Calculated properties

ε-Au3In; PET-MAD-S 1.6 (machine-learned potential); cell volume per atom: 18.7 Å³/atom [experimental value: volume 17.98 Å³/atom (diffraction)]
GeSi2O6 (space group C2), +1.5% uniaxial strain along [001]; DFT-PBE; cell volume per atom: 13.8 Å³/atom
trigonal Mo2S2SeTe (space group P3m1, no. 156), (0001) plane strained biaxially by +3%; PET-MAD-S 1.6+D3(BJ) (machine-learned potential); cell volume per atom: 21.1 Å³/atom
cubic Gd2Sn2O7 (space group Fd-3m, no. 227), (001) plane strained biaxially by -3%; DFT-PBE; cell volume per atom: 12.9 Å³/atom
tetragonal ordered Hf0.5Zr0.5O2 (space group P-4m2, no. 115), ε_[110] = +1%, uniaxial; PET-OMat-S+D3(BJ) (machine-learned potential); cell volume per atom: 11.2 Å³/atom
perovskite KNiF3, (001) plane strained biaxially by +0.8%; RPBE (remark: doubtful); cell volume per atom: 14.0 Å³/atom
GeSi11 (space group C2); DFT (LDA); cell volume per atom: 20.0 Å³/atom
hexagonal TaNb2N3 (space group P-6m2, no. 187), ε_[11-20] = +1%, uniaxial; DFT-PBEsol; cell volume per atom: 10.7 Å³/atom
tetragonal SrCaSn2O6 (space group P4/mmm, no. 123); SevenNet-l3i5+D3(BJ) (machine-learned potential); cell volume per atom: 13.4 Å³/atom
Li5HfP3 (space group C2/c); DFT-PBE; cell volume per atom: 17.8 Å³/atom
rhombohedral ordered In0.5Ga0.5N (space group R-3m, no. 166); GFN1-xTB (tight binding); cell volume per atom: 12.6 Å³/atom
bcc Fe; PET-OMat-S (machine-learned potential); cell volume per atom: 11.4 Å³/atom [experimental value: volume 11.70 Å³/atom (8 K, diffraction)]
TiSiO4 (space group I41md), at 4.5 GPa; PET-OMat-S (machine-learned potential); cell volume per atom: 9.2 Å³/atom
monoclinic Ti3SiO8 (space group C2/m, no. 12), (001) plane strained biaxially by +0.8%; DFT-PBE; cell volume per atom: 10.1 Å³/atom
tetragonal Ta4N5 (space group I4/m, no. 87); DFT-PBEsol; cell volume per atom: 11.0 Å³/atom
rhombohedral ReIrCu2N6 (space group R-3, no. 148), pressure: 12 GPa; DFT-PBEsol; cell volume per atom: 9.7 Å³/atom